DFT results

orthorhombic Pd3Nb2Se8 (space group #55), -2.4% equibiaxial strain in (010) | GGA-PBE | harmonic average of the effective mass of holes over crystal directions 1.386 m_0 | strain energy per atom 5.850 meV atom⁻¹ | ⟨σ_∥⟩ (tension positive) -1.716 GPa
La3Ti2N3O4 (space group I-4m2) | r2SCAN meta-GGA | harmonic average of the effective mass of holes over crystal directions 0.628 m_0
Al3P2As (space group C2221) | GGA-PBEsol | harmonic average of the effective mass of holes over crystal directions 0.307 m_0 | relative energy vs. I-4m2 ordering -1.804 meV atom⁻¹
monoclinic HfPtSe4 (space group #10) | r²SCAN+rVV10 (remark: doubtful: the gap is so narrow that the bands may be inverted) | harmonic average of the effective mass of holes over crystal directions 0.317 m_0
α-Ga2O3 (space group #167), uniaxially strained by -2% along [0001] | AM05 | harmonic average of the effective mass of holes over crystal directions 1.467 m_0
monoclinic SiGe2N4 (space group #11), +2% equibiaxial strain in (010) | DFT-LDA (remark: doubtful) | harmonic average of the effective mass of holes over crystal directions 6.775 m_0
tetragonal Mg2Pb3Se5 (space group #139), uniaxially strained by +1.6% along [100] | GGA-PBE | harmonic average of the effective mass of holes over crystal directions 0.228 m_0 | strain energy per atom 1.259 meV atom⁻¹ | uniaxial stress (+ tensile, − compressive) 0.950 GPa
ScInGa2O6 (space group R3), at 12 GPa | GGA-PBE (remark: doubtful) | harmonic average of the effective mass of holes over crystal directions 2.857 m_0
TiSiC2 (space group P63mc) | r2SCAN meta-GGA | harmonic average of the effective mass of holes over crystal directions 0.656 m_0
monoclinic Ga2Al2Sb3As (space group #6) | GGA-PBE (remark: doubtful: the gap is so narrow that the bands may be inverted) | harmonic average of the effective mass of holes over crystal directions 0.070 m_0
rhombohedral Sn4S7Se (space group #160), -2.4% equibiaxial strain in (10-10) | DFT-LDA (remark: doubtful) | harmonic average of the effective mass of holes over crystal directions 0.693 m_0
Zr2SSe3, freestanding sheet | PW91 | harmonic average of the effective mass of holes over crystal directions 0.169 m_0
trigonal Al4Se3S (space group #156), +3% equibiaxial strain in (0001) | DFT-LDA | harmonic average of the effective mass of holes over crystal directions 0.388 m_0
WSeTe, sheet | GLLB-SC | harmonic average of the effective mass of holes over crystal directions 0.441 m_0
orthorhombic Ba2ZrTiO6 (space group #38), uniaxially strained by -1% along [100] | GGA-PBE | harmonic average of the effective mass of holes over crystal directions 1.361 m_0 | strain energy per atom 1.014 meV atom⁻¹ | uniaxial stress (+ tensile, − compressive) -2.131 GPa
tetragonal MgLu2O4 (space group #139) | r²SCAN+rVV10 (remark: doubtful) | harmonic average of the effective mass of holes over crystal directions 1.357 m_0
trigonal W4S7Se (space group #156), at a pressure of 2 GPa | PBE+D3(BJ) | harmonic average of the effective mass of holes over crystal directions 0.719 m_0
CuBr, freestanding sheet, at the lattice parameters of CuI | rSCAN | harmonic average of the effective mass of holes over crystal directions 2.003 m_0
orthorhombic Ag2CrO4 (space group #63), at the lattice parameters of Na2CrO4 | DFT-LDA | harmonic average of the effective mass of holes over crystal directions 1.222 m_0
tetragonal BaSrHf2O6 (space group #123), -1.6% equibiaxial strain in (110) | GGA-PBEsol | harmonic average of the effective mass of holes over crystal directions 1.186 m_0 | strain energy per atom 8.407 meV atom⁻¹ | ⟨σ_∥⟩ (tension positive) -5.939 GPa
HgB2TiO6 (space group R-3) | RPBE | harmonic average of the effective mass of holes over crystal directions 0.981 m_0
tetragonal Ba4PbSn5O15 (space group #123), shear strain of +6.75% between the [100] and [001] directions | LAK (remark: doubtful) | harmonic average of the effective mass of holes over crystal directions 1.104 m_0
CsPbClBr2 (space group P4/mmm) | PBE+D3(BJ) | harmonic average of the effective mass of holes over crystal directions 0.158 m_0
2H-CuInO2 (space group P63/mmc) | GGA-PBE (remark: doubtful) | harmonic average of the effective mass of holes over crystal directions 2.813 m_0
hexagonal PF5 (space group #194) | rev-vdW-DF2 (remark: doubtful) | harmonic average of the effective mass of holes over crystal directions 8.499 m_0
tetragonal NaInTe2 (space group #140), at a pressure of 2 GPa | GGA-PBEsol | harmonic average of the effective mass of holes over crystal directions 0.420 m_0
orthorhombic Ta2VNbO10 (space group #38), at a pressure of 5 GPa | GGA-PBE (remark: doubtful) | harmonic average of the effective mass of holes over crystal directions 1.860 m_0
orthorhombic SnSiO4 (space group #65), +1% equibiaxial strain in (001) | SCAN | harmonic average of the effective mass of holes over crystal directions 1.415 m_0
orthorhombic ScSbO4 (space group #65) | GGA-PBE (remark: doubtful: the differences between the cells may be largely numerical noise or rounding) | harmonic average of the effective mass of holes over crystal directions 1.738 m_0
Ga2AlN3 (space group Immm) | DFT-LDA | harmonic average of the effective mass of holes over crystal directions 0.585 m_0
rock-salt SrTe (space group #225), -1.6% equibiaxial strain in (001) | GGA-PBE | harmonic average of the effective mass of holes over crystal directions 0.338 m_0 | strain energy per atom 6.176 meV atom⁻¹ | ⟨σ_∥⟩ (tension positive) -1.652 GPa
cubic CuCl (space group #216), at the lattice parameters of CuBr | PBE+U | harmonic average of the effective mass of holes over crystal directions 1.132 m_0 | polycrystalline shear modulus in the Voigt-Reuss-Hill approximation 10.93 GPa | aggregate Young's modulus Y (VRH) 26.88 GPa | elastic constant C11 27.35 GPa | elastic constant C12 11.16 GPa; vs experiment: unstrained CuCl (F-43m): hole mass 2 m_e (from emission band temperature shift, exciton-electron collision emission), shear modulus 8.9 GPa, Young's modulus 24.8 GPa, C11 45.4 GPa (single crystal, 300 K); unstrained CuCl (sphalerite, F-43m): C12 36.3 GPa